How well do first-principles methods describe CsCu2I3 (Cmcm)?

Volume
- calculated, BEEF-vdW: 39.79 Å³/atom
- calculated, HSE06: 38.08 Å³/atom
- calculated, RPBE: 42.89 Å³/atom
- calculated, PBE+D3: 33.66 Å³/atom
- calculated, optB86b-vdW: 34 Å³/atom
- calculated, WC: 33.28 Å³/atom
- calculated, SCAN: 35.06 Å³/atom
- calculated, vdW-DF2: 39.63 Å³/atom
- calculated, PBE: 37.48 Å³/atom
- calculated, r²SCAN: 35.73 Å³/atom
- calculated, revTPSS: 35.25 Å³/atom
- calculated, PBEsol: 33.48 Å³/atom
- calculated, PBE0: 37.9 Å³/atom
- calculated, LDA: 31.2 Å³/atom
- lab: 34.94 Å³/atom (diffraction)
- lab: 35.30 Å³/atom (diffraction)

Density
- calculated, r2SCANh: 4.92 g/cm³
- calculated, HSEsol: 5.04 g/cm³
- calculated, r²SCAN: 4.96 g/cm³
- calculated, PBE: 4.58 g/cm³
- calculated, HSE06: 4.65 g/cm³
- calculated, r2SCAN+rVV10: 5.23 g/cm³
- calculated, PBEsol: 5.138 g/cm³
- lab: 5.01 g/cm³ (single crystal)